First-principles data

With r2SCAN, we obtain for KAuBi (P63/mmc) a net spin moment of 0.13 Bohr magnetons per atom.

Calculations on Nd3TmO6 (P3m1) with r2SCAN yield a volumetric mass density of 7.83 g/cm3 and a decomposition energy (negative if stable) of 46 meV per atom.

Calculations on Pd2ZnP (Pmn21) with r2SCAN yield a net spin moment of 0.00 Bohr magnetons per atom.

With PBE, we obtain for trigonal LuBaCsCl<sub>6</sub> (#149) a ΔE<sub>f</sub> of -2.36 eV atom⁻¹.

Calculations on H2SCl2O4 (Cm) with r2SCAN+D4 yield a net spin moment of 0.00 Bohr magnetons per atom.

With r2SCAN+D4, we obtain for triclinic C<sub>3</sub>H<sub>3</sub>S<sub>2</sub>I (#2) a ΔE<sub>f</sub> of 0.05 eV atom⁻¹.

With r2SCAN, we obtain for YBeZrN3 (Cmcm) a net spin moment of 0.00 Bohr magnetons per atom.

Calculations on Li2Fe3RuO8 (P63mc) with a test of r2SCAN+U's magnetic order (no splitting calculated) yield an average altermagnetic splitting ⟨ΔE⟩ from HSE06 of 0.000 eV.

With r2SCAN, we obtain for Si4P3H7 (P31m) a cell volume per atom of 21.7 Å³ per atom.

Calculations on cubic IrAsTe (#198) with r2SCAN yield a modulus of rigidity (G) of 102 GPa and a Young's modulus E of 250 GPa.

With r2SCAN+rVV10, we obtain for trigonal CrIn<sub>3</sub>Te<sub>5</sub> (#156) a volumetric mass density of 5.77 g/cm3, a decomposition energy (negative if stable) of 28 meV per atom and a cohesive energy E<sub>c</sub> of 3.10 eV atom⁻¹.

With r2SCAN, we obtain for tetragonal cesium hydrogen sulfide (#87) a wavenumber of the strongest IR band of 2532 cm-1, a maximum IR mode intensity of 230 km/mol per formula unit, a total IR intensity per unit volume of 5.43 km/mol per Å³, a ratio of strongest-line to total infrared intensity (I<sub>max</sub>/I<sub>tot</sub>) of 54 % and a frequency of the highest optical mode at q = 0 neglecting LO–TO splitting of 2537 cm-1.

With r2SCAN, we obtain for monoclinic SnAuF<sub>8</sub> (#9) a calculated energy gap of 0.89 eV.

With HSE06, we obtain for orthorhombic Ca<sub>2</sub>CO<sub>4</sub> (#70) a calculated smallest valence-to-conduction band separation at the same k-point of 6.51 eV.

Calculations on trigonal Cr<sub>3</sub>Rb<sub>2</sub>O<sub>6</sub> (#162) with PBE+U yield a ΔE<sub>f</sub> of -2.07 eV atom⁻¹.

Calculations on monoclinic NbTaO<sub>2</sub>N<sub>2</sub> (#7) with r2SCANh yield a cell volume per atom of 10.6 Å³ per atom.

Calculations on NaAuTe (P63/mmc) (no spin) with r2SCAN yield a cell volume per atom of 26.6 Å³ per atom. When NaAuTe (P63/mmc) is measured, the volume is 25.54 Å³/atom (diffraction).

With r2SCAN, we obtain for cubic Mg<sub>3</sub>Tm (#225) (remark: 4f moments left out) a net spin moment of 0.00 Bohr magnetons per atom.

Calculations on trigonal TaLi<sub>2</sub>C<sub>2</sub> (#164) with PBE yield a cell volume per atom of 10.5 Å³ per atom.

With r2SCAN, we obtain for triclinic VTiCoS<sub>4</sub> (#2) a calculated energy gap of 0.29 eV.

With r2SCAN, we obtain for orthorhombic TaCrLiO<sub>4</sub> (#74) a volumetric mass density of 6.12 g/cm3, a decomposition energy (negative if stable) of 161 meV per atom and a cohesive energy E<sub>c</sub> of 6.01 eV atom⁻¹.

With r2SCAN, we obtain for CuCrVO5 (C2/c) a calculated smallest valence-to-conduction band separation at the same k-point of 1.18 eV.

Calculations on hexagonal PtYP (#187) with r2SCAN yield a net spin moment of 0.00 Bohr magnetons per atom.

With r2SCAN, we obtain for HfTiNb2Ge (I-4m2) a volumetric mass density of 8.97 g/cm3, a decomposition energy (negative if stable) of 61 meV per atom, a cohesive energy E<sub>c</sub> of 5.95 eV atom⁻¹ and a D(E<sub>F</sub>) of 0.77 per eV per atom.